First-principles data

| Formula | Space group | Case | Method | Remark | Result | experimental value |
|---|---|---|---|---|---|---|
| trigonal Ge2SiC(11-20) | #156 | 7.2 Å film | PBE | - | electron affinity 4.50 eV | - |
| orthorhombic ordered Sn0.5Ge0.5O2 | #65 | Si atom occupying a Ge lattice site, 1 in 4 | optB88-vdW | - | calculated widest gap near the Fermi level 0.943 eV; calculated gap between filled and empty levels 0.943 eV | - |
| ThGe2 | Cmcm | (001) surface, 4.0 Å film | PBEsol | doubtful | density of states within about 0.2 eV of the Fermi level 0.611 states/eV per atom | - |
| ZnCl2 | R-3m | sheet, 1 layer | HSE06@PBE | - | electron affinity 2.83 eV | - |
| face-centered cubic Ag | - | substitutional Pd, 1 in 27 | PBE | doubtful | density of states within about 0.4 eV of the Fermi level 0.259 states/eV per atom | - |
| trigonal BaMg2P2(11-20) | #164 | 8.8 Å film | PBE+D4 | - | electron affinity 2.71 eV | - |
| hcp Sc(10-11) | #194 | 5.0 Å film | LDA | - | work function 3.44 eV | Sc (P63/mmc): work function = 3.5 eV |
| Ti2N2FBr | - | isolated sheet | LDA | doubtful | ionization potential 6.75 eV | - |